First-principles data

When FeGeAsO (space group P4/nmm) is calculated with r2SCAN+rVV10, the d(log moment)/d(log volume) is 0.05 and the bulk modulus B is 30.0 GPa.

When Au$_2$IrRhLa$_4$ (space group P2/m) is calculated with r²SCAN, the volume-normalised absorption cross-section of a small spherical particle in water over 400–700 nm is 18 μm²/μm³ and the volume-normalised absorption cross-section of a small spherical particle in water over 700–1350 nm is 5.2 μm²/μm³.

When CuNi$_2$B (space group C2/m) is calculated with r²SCAN, the ε$_2$^inter(0.5 eV) is 58, the ε$_2$^inter(0.75 eV) is 43, the ε$_2$^inter(1 eV) is 38, the ε$_2$^inter(1.25 eV) is 32, the ε$_2$^inter(1.5 eV) is 29 and the ε$_2$^inter(2 eV) is 16.

When Mo2Si4O7(PO4)4 (space group P-1) is calculated with r2SCAN+U, the electron occupation of the 4d subshell per molybdenum atom is 3.5, the centre of gravity of the occupied Mo 4d states with respect to the top of the valence band is -4.28 eV, the electron occupation of the 3p subshell per silicon atom is 0.9, the centre of gravity of the occupied Si 3p states with respect to the top of the valence band is -6.93 eV, the electron occupation of the 3p subshell per phosphorus atom is 1.1 and the centre of gravity of the occupied P 3p states with respect to the top of the valence band is -6.49 eV.

When Ag$_2$SrSeS (space group I4cm) is calculated with HSE, the calculated band gap is 1.8 eV.

We ran r²SCAN on Eu$_3$O$_4$Br (space group Cmcm) and found that its calculated band gap is 0.1 eV.

When La$_6$Si$_2$AsTe$_3$ (space group C2/m) is calculated with r2SCAN+rVV10, the mean atomic volume is 32 A^3/atom.

We ran r²SCAN on Au$_2$PtPd$_2$ (space group C2/m) and found that its mean atoms-in-molecules (AIM) charge on Pd is 0.11 e, its mean atoms-in-molecules (AIM) charge on Pt is -0.13 e and its mean atoms-in-molecules (AIM) charge on Au is -0.05 e.

When Sc8PdZn2 (space group C2/m) is calculated with r²SCAN, the partial DOS of Sc 3d states at E$_F$ per eV and Sc atom is 0.90, the partial DOS of Pd 4d states at E$_F$ per eV and Pd atom is 0.37 and the partial DOS of Zn 3d states at E$_F$ per eV and Zn atom is 0.020.

We ran r²SCAN on Pt$_3$Fe (space group C2/m) and found that its net magnetization is 0.0 μ_B/atom. Measurements on Fe0.25Pt0.75 (alloy, Fm-3m) find a saturation moment per atom of 0.94 μB (4.2 K, magnetization).

When Rh$_2$MoV$_5$ (space group Amm2) is calculated with r²SCAN, the magnetic polarization J is 0.098 T and the P(E$_F$) is 65 %.

We ran r²SCAN on tetragonal perovskite TaSrO$_2$N and found that its mean atomic volume is 13 A^3/atom.